Calculated properties

Q: What does DFT-PBEsol give for CaRb2Cl2Br2 (space group #139)?
A: The mean atomic volume is 34.3 Å³/atom.

Q: What does PET-OMAD-S (machine-learned potential) give for Mo2LaSi2C (space group #123)?
A: The mean atomic volume is 16.0 Å³/atom.

Experimentally, WN2 (R-3m) has a volume of 13.18 Å³/atom (diffraction).
Task: estimate the DFT-PBEsol result for WN2 (space group #181).
Answer: mean atomic volume 20.8 Å³/atom

Task: estimate the DFT (r2SCAN) result for Ga3InP2As2 (space group #156).
Answer: mean atomic volume 22.8 Å³/atom

Task: estimate the HSE12s result for NbTa5 (space group #65).
Answer: mean atomic volume 18.1 Å³/atom

Q: What does HISS+SOC give for BiGa2SbO8 (space group #71)?
A: The mean atomic volume is 10.9 Å³/atom.

Task: estimate the PET-MAD-S 1.6 (machine-learned potential) result for GaAlCuS3Br (space group #8).
Answer: mean atomic volume 21.5 Å³/atom

Task: estimate the SCAN+rVV10 result for SrHOI (space group #186).
Answer: mean atomic volume 22.4 Å³/atom

Task: estimate the r2SCAN+rVV10 result for Pd2LaCaAs2 (space group #164).
Answer: mean atomic volume 21.6 Å³/atom

Q: What does PET-MAD-S 1.6 (machine-learned potential) give for SnInCu (space group #166)?
A: The mean atomic volume is 21.5 Å³/atom.

Task: estimate the hybrid DFT (HSE06) result for SnGaAgSc (space group #47).
Answer: mean atomic volume 19.6 Å³/atom

Task: estimate the DFT (r2SCAN) result for Bi5Ti2Se12 (space group #12).
Answer: mean atomic volume 27.7 Å³/atom

Task: estimate the PET-OMAD-S (machine-learned potential) result for Cs2AgAuTiS4 (space group C222) (at 1.5 GPa).
Answer: mean atomic volume 25.2 Å³/atom

Q: What does DFT (r2SCAN) give for Rb2NaRhI4Br2 (space group C2/m)?
A: The mean atomic volume is 38.5 Å³/atom.

When AlYSi (Cmcm) is measured, the volume is 19.57 Å³/atom (diffraction).
Q: What does GAM give for AlYSi (space group #187) (remark: doubtful: it relaxed to a cell whose proportions differ from the given one's by over 8%)?
A: The mean atomic volume is 18.2 Å³/atom.

In experiments on unstrained BN (F-43m), the volume is 5.91 Å³/atom (diffraction).
Task: estimate the non-SCC DFTB (tight binding) result for BN (space group F-43m) (-1.2% uniaxial strain along [001]).
Answer: mean atomic volume 6.3 Å³/atom